ordered Zn0.5Hg0.5Te (P-4m2), +0.5% biaxial strain in the (001) plane / PET-MAD-S 1.6 (machine-learned potential) / atomic volume: 31.9 Å³/atom
BaCdFeH6 (F-43m) / DFT-PBEsol (remark: without LO-TO splitting) / maximum zone-center phonon frequency (no LO-TO splitting): 1703 1/cm
Ti (Fm-3m) / DFT-PBE / calculated density: 4.573 g/cm³ / average nearest-neighbor distance: 2.908 angstrom / a: 4.112 angstrom / average distance from the Ti site to its 12 nearest neighbors: 2.908 angstrom; vs experiment: Ti (P63/mmc): density 4540 kg/m³ (at STP); Ti (fcc, Fm-3m): a = 4.116 Å (film, nanostructure, nanocrystalline, ECR plasma sputtered on NaCl, X-ray and electron diffraction)
ZrNiGe2Si2 (C2) / PET-OMat-S (machine-learned potential) / minimum optical phonon frequency ω_min at the Γ point (imaginary modes negative): -34.42 1/cm
Hf4Co7Ge6 (Im-3m) / DFT (r2SCAN) (remark: doubtful: it includes the strain energy of another functional's geometry) / formation enthalpy: -0.52 eV/atom
Ru, +0.75% biaxial strain in the (0001) plane / rSCAN / calculated electronic band gap: 0.00 eV; vs experiment: unstrained Ru (hexagonal, P63/mmc): band gap 0 eV (a metal, no gap)
Sr3Hf2SnO9 (P4/mmm), at 7.5 GPa / LAK / hole conductivity effective mass (directional harmonic mean): 1.312 m_0
Gd3AlC (Pm-3m), -0.5% biaxial strain in the (001) plane / CHGNet 0.3.0 (machine-learned potential) / atomic volume: 24.1 Å³/atom
Fe9PtNi2 (P4/mmm), at 5 GPa / DFT-PBEsol / atomic volume: 11.2 Å³/atom
NiAs-type BaO (P6_3/mmc) / DFT-PBEsol / atomic volume: 19.9 Å³/atom
zinc-blende AlP (F-43m), at 1.5 GPa / HSE06@PBE / calculated Eg (direct): 4.321 eV; vs experiment: AlP (zincblende, F-43m) at ambient pressure: smallest direct gap 3.62 eV (298 K)
TiTa2NbRu4 (Cmmm) / DFT-PBE / d_max from Ru to its first coordination shell: 3.307 angstrom
GeF2 (Pnma) / PBE0@PBE / calculated Eg (direct): 6.354 eV
Ni3S4 (Fd-3m) / DFT-PBEsol / density of states N(E) averaged over approximately EF ± 0.4 eV: 0.609 states/eV per atom
Zn2As2O7 (C2/m), -2% biaxial strain in the (010) plane / DFT (r2SCAN) / calculated electronic band gap: 2.78 eV
HfSSe (P2/m), +1.5% biaxial strain in the (100) plane / rVV10 / calculated Eg (direct): 0.727 eV
FeNi2Pb2 (Pnma) / DFT-PBE / magnetization M: 0.56 Bohr magnetons per atom
NbTiN2 (P4/mmm) / DFT-PBEsol / calculated density: 7.042 g/cm³ / average nearest-neighbor distance: 2.150 angstrom / a: 3.040 angstrom / unit-cell edge length c: 4.306 angstrom / average distance from the Ti site to its 6 nearest neighbors: 2.151 angstrom
B2 NiAl (Pm-3m), -0.8% uniaxial strain along [001] / DFT (r2SCAN) / calculated electronic band gap: 0.00 eV; vs experiment: unstrained NiAl (CsCl structure, Pm-3m): band gap 0 eV (metallic, no gap)
Ta3Ni20B6 (Fm-3m) / DFT-PBE / highest spin moment of any atom: 0.000 Bohr magnetons
antifluorite Li2S (Fm-3m) / GW (G0W0 from PBE) / calculated electronic band gap: 5.09 eV
AuAlSn2 (P-3m1) / WC (remark: without LO-TO splitting) / maximum zone-center phonon frequency (no LO-TO splitting): 310 1/cm
cubic perovskite PbSnO3 (Pm-3m) / rev-vdW-DF2 / atomic volume: 14.2 Å³/atom; vs experiment: PbSnO3 (Fd-3m): volume 15.39 Å³/atom (diffraction)
ScAl2 (Fd-3m), on the lattice of DyAl2 / WC / density of states N(E) averaged over approximately EF ± 0.2 eV: 0.638 states/eV per atom
NaCrO2 (C2/m) / DFT-PBEsol / minimum first-shell distance around O: 2.003 angstrom / d_max from O to its first coordination shell: 2.003 angstrom
Sb2Te3, nanosheet / HSE06@PBE / calculated electronic band gap: 1.14 eV
Ir6GeSi2 (P-62m) / SCAN / calculated electronic band gap: 0.00 eV
GeNbO4 (R-3m) / MACE-MPA-0 (machine-learned potential) / incompressibility: 204 GPa
Mg4Te3Se (P-43m) / DFT (LDA) / atomic volume: 30.6 Å³/atom
YCuOS (Pmm2), +1.6% biaxial strain in the (001) plane / MACE-MPA-0 (machine-learned potential) (remark: without LO-TO splitting) / maximum zone-center phonon frequency (no LO-TO splitting): 378 1/cm
LiTaO3 (Cmcm) / GW (G0W0 from PBE) / calculated electronic band gap: 5.74 eV; vs experiment: LiTaO3 (R3c): band gap 4.7 eV
La4Os4Fe2O19 (I222) / PBE+U / magnetization M: 0.29 Bohr magnetons per atom